Simulation summary

| Formula | Space group | System | experiment | Functional | Remark | Calculated minimum direct band gap [eV] |
|---|---|---|---|---|---|---|
| yttrium oxyselenide | P-3m1, no. 164 | -1% uniaxial strain along [11-20] | - | HSE06 | - | 3.379 |
| B3 N2 P1 | I-4m2, no. 119 | at 12 GPa | - | HSE06 | - | 2.640 |
| Cd2 Mg2 S3 Se1 | P3m1, no. 156 | - | - | evGW@r2SCAN | - | 3.045 |
| stannic bromide | P-43m, no. 215 | - | - | TASK | - | 3.721 |
| Ga3 I3 Se1 Te2 Zn3 | P31m, no. 157 | on the lattice of Hg3Ga3Te2SeI3 | - | ωB97X | - | 5.926 |
| Al3 As1 In3 Sb5 | P3m1, no. 156 | - | - | HSE12 | - | 0.659 |
| B3 N1 P2 | Imm2, no. 44 | +3% uniaxial strain along [010], other dimensions held | - | PBEsol0 | - | 2.444 |
| Bi4 K1 Rb3 Sr4 | I4mm, no. 107 | - | - | MN15 | - | 1.966 |
| zinc-blende BeSe | F-43m | +2.25% shear strain between [001] and [110] | unstrained BeSe (zincblende, F-43m): smallest direct gap = 5.5 eV (direct gap at zone centre) | PBEsol | - | 4.146 |
| Rb1 Sb1 Te2 | R3m, no. 160 | - | - | HSE03 | - | 1.525 |
| Pb3 Sn2 Te6 Zn1 | C2/m, no. 12 | - | - | PBEsol0+SOC | - | 0.796 |
| NBT | Imm2, no. 44 | - | Bi0.5Na0.5TiO3 (rhombohedral perovskite, R3c): band gap = 3.3 eV | HSE06 | - | 3.964 |
| chalcopyrite AgGaSe2 | I-42d | - | band gap = 1.8 eV (powder, optical band gap) | B3LYP | - | 1.471 |
| wurtzite MgSe | P63mc | -1% biaxial strain in the (0001) plane | unstrained MgSe (zincblende, F-43m): band gap = 4.0 eV | GW (G₀W₀@r2SCAN) | - | 4.570 |
| C4 Cu1 Ga1 N4 | P-43m, no. 215 | +0.75% uniaxial strain along [111] | - | HSE06 | - | 4.786 |
| Y2In2GaN5 | R-3m | - | - | vdW-DF3-opt2 | - | 1.365 |
| Al1 B2 In1 P4 | Pmm2, no. 25 | at 2.5 GPa | - | PBEsol | - | 0.292 |
| In2 P2 Sr1 | R-3m, no. 166 | - | - | r2SCAN | - | 0.642 |
| Ga1 In1 Te4 Zn1 | I-4, no. 82 | - | - | WC | - | 0.590 |
| bismuth niobate | I4_1/a, no. 88 | - | BiNbO4 (P-1): band gap = 3.36 eV (powder, diffuse reflectance) | HISS | - | 4.932 |
| Rb2SrMgSb2 | P-4m2 | - | - | r2SCANh | - | 1.901 |
| CsMgBeBr5 | P1 | - | - | MS2 | - | 5.122 |
| Al1 B2 N3 | P-4m2, no. 115 | at 4.5 GPa | - | LDA | - | 3.325 |
| Li3Cl2At | Imm2 | - | - | LDA | - | 3.064 |
| ordered Mg0.4Cd0.6Se | R-3m, no. 166 | - | - | optB88-vdW | doubtful: the gap is so narrow that the bands may be crossed or inverted | 0.325 |
| Ge1 K3 Se3 | C2/m, no. 12 | -1.2% biaxial strain in the (010) plane | - | AK13 | - | 2.774 |
| O7 Ta1 Y3 | Cmcm, no. 63 | - | - | DD-PBE0 | - | 5.902 |
| KAg2PO4 | I-42m | - | - | CAM-B3LYP+SOC | - | 6.719 |
| half-Heusler TaIrGe | - | on the lattice of TaIrSi | - | GW (G₀W₀@PBEsol) | - | 2.211 |
| zinc blende boron phosphide | F-43m, no. 216 | -1.2% biaxial strain in the (111) plane | BP (F-43m): smallest direct gap = 4.25 eV (film, photo- and electroreflectance) | GFN1-xTB (tight binding) | - | 2.984 |
| Br5 Cl1 In1 Li2 Rb1 | P1, no. 1 | at 4 GPa | - | LDA | - | 2.916 |
| O6 Sc1 Sr2 Ta1 | P4/mmm, no. 123 | on the lattice of Ba2ScTaO6 | - | HSE06 | - | 4.619 |